Within r2SCAN0, EuB6 (Pm-3m) is found to have a ΔH_f of -0.54 eV per atom.

Within BLYP, Ni (Fm-3m) is found to have a single-crystal elastic constant C33 of 237 GPa, a single-crystal elastic constant C44 of 98.3 GPa and a single-crystal elastic constant C66 of 98.3 GPa. Experimentally, Ni (Fm-3m) has a C44 of 122 GPa (single crystal, 298 K, zero magnetic field).

CdI2-type VCl2 (P-3m1) was studied in r²SCAN, where its cohesive energy (E_c) equals 4.14 eV per atom. As measured, it has a cohesive energy of 3.98 eV per atom (heats of formation).

chalcopyrite AgAlS2 (at the r²SCAN equilibrium geometry) was studied in r2SCANh, where its theoretical E_g equals 3.17 eV. When it is measured, the band gap is 3.13 eV (chalcopyrite).

Within rev-vdW-DF2, orthorhombic CrB is found to have a V/N of 8.3 Å³/atom. Experimentally, it has a volume of 8.55 Å³/atom (diffraction).

O3-LiVO2 was studied in optB88-vdW, where its V spin magnetic moment m_s equals 1.23 μ_B.

KFeO2 (Pbca) was studied in GGA-PBEsol (remark: in its own antiferromagnetic order), where its net spin moment equals 0.00 Bohr magnetons per atom.

Pb4Ga4GeS12 (P-42_1c) was studied in OFR2, where its ΔH_f equals -0.66 eV per atom.

gamma-CuBr (F-43m) (on the r2SCAN structure) was studied in LC-ωPBE, where its theoretical minimum direct band gap equals 7.07 eV. As measured, it has a band gap of 2.94 eV (cubic, 300 K, direct).

hexagonal CrH (P6_3/mmc) was studied in r2SCAN+D3 (remark: in its own antiferromagnetic order), where its net spin moment equals 0.00 Bohr magnetons per atom.

Within rev-vdW-DF2, alpha-Ti3AlC2 is found to have a longitudinal sound velocity of 8.87 km/s, a v_T of 5.52 km/s and a Debye temperature of 777 K. In the lab, Ti3AlC2 (P63/mmc) shows a longitudinal speed of sound of 8880 m/s (312 MAX phase), a transverse speed of sound of 5.44 km/s (polycrystal, ultrasonic pulse-echo) and a Debye temperature of 758 K (polycrystal, from elastic constants, ultrasonic pulse-echo).

HoAu3 (Pmmn) was studied in RPBE, where its unit-cell edge length a equals 5.083 Å, its lattice parameter b equals 6.270 Å and its c-axis lattice parameter equals 5.181 Å. As measured, it has a = 4.966, b = 6.06, c = 5.086 Å (diffraction, on the paper's own axes).

Within r2SCAN+D4, cubic SiP2 is found to have a unit-cell edge length a of 5.702 Å. In experiments on SiP2 (Pa-3), a = 5.681 Å (diffraction).

rock salt BaS was studied in BEEF-vdW, where its ΔH_f equals -2.23 eV per atom. Experiment gives it a formation enthalpy of -460 kJ/mol (298 K).

orthorhombic CuTe was studied in SCAN, where its V/N equals 23.2 Å³/atom. As measured, CuTe (Pmmn) has a volume of 22.45 Å³/atom (diffraction).

BaSO4 (Pnma) was studied in SCAN, where its single-crystal elastic constant C33 equals 124 GPa, its single-crystal elastic constant C44 equals 12.2 GPa and its single-crystal elastic constant C66 equals 24.7 GPa.

Within GGA-PBEsol, Cs2Ag2TiS4 (P4_2/mcm) is found to have a unit-cell edge length a of 5.934 Å and a c-axis lattice parameter of 13.600 Å. Experimentally, Cs2Ag2TiS4 (P42/mcm) has a = 6.024, c = 13.566 Å (153 K, X-ray diffraction).

Within GGA-PBE, W (Im-3m) is found to have a bulk modulus K of 306 GPa. In experiments on it, the bulk modulus is 323.2 GPa (bcc).

stibnite (Sb2S3) was studied in PET-OMATPES (a learned potential that was trained on r2SCAN), at its own relaxed structure and not DFT's, where its ΔH_f equals -0.30 eV per atom. In experiments on it, the formation enthalpy is -151.7 kJ/mol (298 K, EMF of concentration cells).

K3B6O10Br (R3m) was studied in PBE+D3, where its ΔH_f equals -2.39 eV per atom.

HoCoO3 (Pnma) was studied in revPBE+D3, where its V/N equals 10.2 Å³/atom. Experimentally, it has a volume of 10.27 Å³/atom (diffraction).

Lu5Sn3 (P6_3/mcm) was studied in vdW-DF-cx, where its V/N equals 25.5 Å³/atom.

Within r2SCAN+D4, Rh2Si (Pnma) is found to have a ΔH_f of -0.77 eV per atom.

Within HSEsol, GdPt2 (Fd-3m) is found to have a V/N of 18.4 Å³/atom. Measurements on it find a volume of 18.54 Å³/atom (diffraction).

AlB2-type TaB2 (P6/mmm) was studied in revPBE, where its ΔH_f equals -0.64 eV per atom. Experiment gives TaB2 (P6/mmm) a formation enthalpy of -209.3 kJ/mol (hexagonal).

Nd10OSe14 (I4_1/acd) was studied in SCAN (remark: 4f levels left out), where its theoretical E_g equals 1.74 eV.

Within r2SCAN+rVV10, corrected for spin-orbit coupling, alpha-Ta5Si3 is found to have a ΔH_f of -0.69 eV per atom. Measurements on Ta5Si3 (I4/mcm) find a formation enthalpy of -76 kcal/mol (298 K).

Pb2VO2(SeO3)2Cl (P2_1) was studied in PBE+U, where its unit-cell edge length a equals 8.601 Å, its lattice parameter b equals 5.367 Å, its c-axis lattice parameter equals 11.022 Å and its unit-cell angle β equals 112.55 degrees. When it is measured, a = 8.333, b = 5.317, c = 10.71 Å (single crystal, 293 K, single-crystal X-ray diffraction, on the paper's own axes).

cubic perovskite EuTiO3 was studied in rev-vdW-DF2, where its unit-cell edge length a equals 3.901 Å. When EuTiO3 (Pm-3m) is measured, a = 3.905 Å (cubic perovskite, 300 K, synchrotron powder x-ray diffraction).

xenotime-type LuPO4 was studied in vdW-DF-cx, where its ΔH_f equals -3.09 eV per atom. Measurements on it find a formation enthalpy of -1956 kJ/mol (powder, 298.15 K, oxide-melt solution calorimetry).

rock salt LiH was studied in LDA, where its top Γ-point phonon frequency ν_max with the long-range dipole-dipole (LO-TO) correction equals 1099 cm-1 and its LO phonon frequency at Γ equals 1099 cm-1. Experiment gives it a zone-centre LO phonon of 1120 cm⁻¹ (natural Li, infrared reflectivity).

Within B3LYP, inverse spinel CoGa2O4 (Imma) (remark: in its own antiferromagnetic order) is found to have a net spin moment of 0.00 Bohr magnetons per atom.